DFT results

With r²SCAN+rVV10, we obtain for CrMoO6 (space group P21/c) a calculated density of 3.85 g/cm3 and a crystal binding energy relative to isolated atoms of 5.23 eV/atom.
With DFT-r2SCAN, we obtain for AlHfMn2 (space group Fm-3m) an atomic volume of 16 A^3/atom.
Calculations on orthorhombic perovskite RuSrO3 (species: O2) with DFT-r2SCAN yield an O2 release energy of 3.97 eV per molecule and a weight fraction released as O2 in the first step of 3.4 %.
Calculations on As2Te3 (space group P21/c) with DFT-HSE06 yield a computed electronic band gap of 1.1 eV. Measurements on it find a band gap of 1.0 eV.
Calculations on CuBaP (space group P63/mmc) with r²SCAN+rVV10 yield a rigidity modulus of 42 GPa and an elastic modulus of 104 GPa.
Calculations on Ca3Cs4I10 (space group I4/mmm) with r²SCAN+rVV10 yield a total magnetic moment per atom of 0.0 μB per atom.
With r²SCAN+rVV10, we obtain for GaP an atomic volume of 20 A^3/atom. Experimentally, GaP (F-43m) has a volume of 20.24 Å³/atom (diffraction).
Calculations on Be2ZnO3 (space group Fdd2) with DFT-HSE06 yield a total magnetic moment per atom of 0.0 μB per atom.
Calculations on the (100) surface of BaSrH4 (space group P4/mmm) with DFT-r2SCAN yield a specific surface energy of 0.4 J m-2.
With r²SCAN+U, we obtain for CrMo2O6 (space group P42/mnm) a largest atomic magnetic moment of 2.45 Bohr magnetons, a saturation magnetization of 0.71 T and an energy change from FM to the most stable non-FM ordering of 31 meV per magnetic atom.
With DFT-r2SCAN, we obtain for Ti4C3Bi (space group P63/mmc) a calculated density of 7.02 g/cm3, a signed distance to the hull of all other phases (positive above) of 62 meV/atom, a crystal binding energy relative to isolated atoms of 6.27 eV/atom and an electronic density of states at the Fermi level N(E_F) of 0.43 per eV per atom.
With DFT-r2SCAN, we obtain for a neutral Ni vacancy in TaNiGa (space group Pnma) (Ni-rich) an E_form of 1.8 eV.
Calculations on GaRu3(001) (space group Pmma) with learned potential, on a structure that it relaxed and DFT didn't yield a CO adsorption energy from a machine learning potential (structure relaxed with that potential, not DFT) of -1.42 eV.
Calculations on Pd6SiTe2(10-10) (space group P-62m) with DFT-r2SCAN (remark: on (10−10), with the saddle 0.27 eV below the gas) yield a r2SCAN activation energy for H2S dissociation from the gas phase of 0.00 eV.
With G0W0 with the Bethe-Salpeter equation (from r²SCAN), we obtain for Ruddlesden-Popper Sr2TiO4 (space group I4/mmm) a lowest direct exciton energy (G0W0+BSE) of 3.87 eV and a computed electron–hole binding energy counted in the optical gap E_opt of 0.43 eV.
With DFT-r2SCAN, we obtain for Nb9Ba4HO16 (space group P4/nmm) an atomic volume of 13 A^3/atom.
With DFT-r2SCAN, we obtain for Pd4IrCo3 (space group R-3m) a calculated density of 12.22 g/cm3, a signed distance to the hull of all other phases (positive above) of 38 meV/atom, a crystal binding energy relative to isolated atoms of 4.69 eV/atom and an electronic density of states at the Fermi level N(E_F) of 0.73 per eV per atom.
Calculations on Bi12ZnO20 (space group I23) with DFT-r2SCAN yield a formation energy per atom of -1.2 eV/atom.
Calculations on RbH6Si12C12O3I (space group P21/m) with DFT-r2SCAN yield a total magnetic moment per atom of 0.0 μB per atom.
With DFT-PBEsol, we obtain for Co2BeAl (space group Fm-3m) a rigidity modulus of 120 GPa and an elastic modulus of 300 GPa.
Calculations on the (110) surface of ZrAu2 (space group I4/mmm) (slab: large) with DFT-r2SCAN yield a ΔE_F* (r2SCAN) of -2.14 eV.
Calculations on the (110) surface of Fe3Rh2Al (space group P4/mmm) with DFT-r2SCAN yield a specific surface energy of 2.3 J m-2.
Calculations on CuSbS (space group Pnma) with DFT-r2SCAN yield an atomic volume of 22 A^3/atom.
Calculations on Ag2GeO3 (space group P212121) with DFT-r2SCAN yield a total magnetic moment per atom of 0.0 μB per atom.